Calculated properties

Task: estimate the DFT-PBEsol result for L-Mg2NF (-1% isotropic strain within the (110) plane) (remark: without LO-TO splitting).
Answer: ω_max(Γ) 579 1/cm

Task: estimate the PET-OMat-S (machine-learned potential) result for Rb2WOCl5 (I4mm) (+1.5% strain applied along the [001] axis) (remark: without LO-TO splitting).
Answer: ω_max(Γ) 874 1/cm

Task: estimate the DFT-HSE06 result for RuPt5 (Cmmm) (remark: without LO-TO splitting).
Answer: ω_max(Γ) 198 1/cm

Q: What does DFT-PBEsol give for MgAg2GeSe4 (I-4) (+1.6% strain applied along the [100] axis) (remark: without LO-TO splitting)?
A: The ω_max(Γ) is 277 1/cm.

Task: estimate the PET-OMAD-S (machine-learned potential) result for SrCaAuSb (F-43m) (+1.5% strain applied along the [100] axis) (remark: without LO-TO splitting).
Answer: ω_max(Γ) 156 1/cm

Task: estimate the DFT-r2SCAN result for CaCdNH (P63mc) (remark: without LO-TO splitting).
Answer: ω_max(Γ) 1416 1/cm

Task: estimate the SevenNet-l3i5+D3(BJ) (machine-learned potential) result for KSnFI2 (P21/m) (+1.5% isotropic strain within the (001) plane) (remark: doubtful: it relaxed to a cell whose proportions differ from the given one's by over 8%; without LO-TO splitting).
Answer: ω_max(Γ) 327 1/cm

Task: estimate the DFT-PBEsol result for Sc2HfN (Immm) (remark: without LO-TO splitting).
Answer: ω_max(Γ) 513 1/cm

Q: What does SevenNet-0 (machine-learned potential) give for Hg3SSeTe (Cm) (remark: without LO-TO splitting)?
A: The ω_max(Γ) is 220 1/cm.

Q: What does DFT-PBEsol give for YPt2Pd (P4/mmm) (remark: without LO-TO splitting)?
A: The ω_max(Γ) is 200 1/cm.

Task: estimate the DFT-PBEsol result for Ti2MoPt (Fm-3m) (same cell size and shape as Hf2MoPt) (remark: without LO-TO splitting).
Answer: ω_max(Γ) 204 1/cm

Task: estimate the DFT-HSE06 result for AlTiZnGa (Pmmm) (remark: without LO-TO splitting).
Answer: ω_max(Γ) 340 1/cm

Q: What does DFT-PBEsol give for Sc5Al2N7 (R-3m) (remark: without LO-TO splitting)?
A: The ω_max(Γ) is 714 1/cm.

Task: estimate the DFT-HSE06 result for Zn5S4Te (P3m1) (remark: without LO-TO splitting).
Answer: ω_max(Γ) 338 1/cm

Q: What does DFT-r2SCAN give for Mn2PtGe (P4/mmm) (-3.6% uniaxial strain along [100], other dimensions held) (remark: without LO-TO splitting)?
A: The ω_max(Γ) is 269 1/cm.

Q: What does r2SCAN+D3(BJ) give for TaPt2S3Se3 (P3m1) (-2.4% strain along [1-100], no Poisson relaxation) (remark: without LO-TO splitting)?
A: The ω_max(Γ) is 347 1/cm.

Task: estimate the DFT-PBEsol result for MgAg2SnSSe3 (Cm) (remark: without LO-TO splitting).
Answer: ω_max(Γ) 315 1/cm

Q: What does DFT-PBEsol give for RuPt3 (P4/mmm) (remark: without LO-TO splitting)?
A: The ω_max(Γ) is 220 1/cm.

Q: What does MACE-MPA-0 (machine-learned potential) give for SrBePH (P3m1) (remark: without LO-TO splitting)?
A: The ω_max(Γ) is 1306 1/cm.

Task: estimate the DFT-PBEsol result for cubic perovskite CaFeO3 (Pm-3m) (remark: without LO-TO splitting).
Answer: ω_max(Γ) 627 1/cm

Task: estimate the PET-MAD-S 1.6 (machine-learned potential) result for Cs3NaS (Pm-3m) (remark: without LO-TO splitting).
Answer: ω_max(Γ) 117 1/cm

Q: What does DFT-r2SCAN give for scandium sesquisulfide (C2/m) (-0.75% strain applied along the [010] axis) (remark: without LO-TO splitting)?
A: The ω_max(Γ) is 377 1/cm.

Task: estimate the SOGGA result for Ba3Se2Te (P-3m1) (remark: without LO-TO splitting).
Answer: ω_max(Γ) 148 1/cm

Task: estimate the AM05 result for RhPdO2 delafossite (-3% strain applied along the [11-20] axis) (remark: without LO-TO splitting).
Answer: ω_max(Γ) 672 1/cm
Experiment gives unstrained RhPdO2 (delafossite, R-3m) a highest zone-centre phonon of 664 cm⁻¹ (A1g, highest of Raman-active modes only, Raman scattering).

Q: What does DFT-PBEsol give for Be3ZnSe4 (P-43m) (external pressure of 12 GPa) (remark: without LO-TO splitting)?
A: The ω_max(Γ) is 637 1/cm.

Q: What does PET-OMAD-S (machine-learned potential) give for wurtzite boron phosphide (+1.5% isotropic strain within the (11-20) plane) (remark: without LO-TO splitting)?
A: The ω_max(Γ) is 777 1/cm.
Experiment gives unstrained BP (zinc blende, F-43m) a highest zone-centre phonon of 794 cm⁻¹ (300 K, Raman scattering).

Task: estimate the MACE-MPA-0 (machine-learned potential) result for Al3BP3As (Pmm2) (remark: without LO-TO splitting).
Answer: ω_max(Γ) 490 1/cm

Q: What does DFT-PBEsol give for Al3NPAs (P3m1) (+1% isotropic strain within the (11-20) plane) (remark: without LO-TO splitting)?
A: The ω_max(Γ) is 654 1/cm.

Q: What does DFT-r2SCAN give for Ge5C (P3m1) (remark: without LO-TO splitting)?
A: The ω_max(Γ) is 636 1/cm.

Task: estimate the DFT-PBEsol result for B1 hafnium monocarbide (remark: without LO-TO splitting).
Answer: ω_max(Γ) 451 1/cm

Q: What does DFT-r2SCAN give for In4Al2AsSb5 (P3m1) (-2% isotropic strain within the (0001) plane) (remark: without LO-TO splitting)?
A: The ω_max(Γ) is 324 1/cm.

Q: What does EAM (force field) give for Ag4Al (Immm) (remark: without LO-TO splitting)?
A: The ω_max(Γ) is 236 1/cm.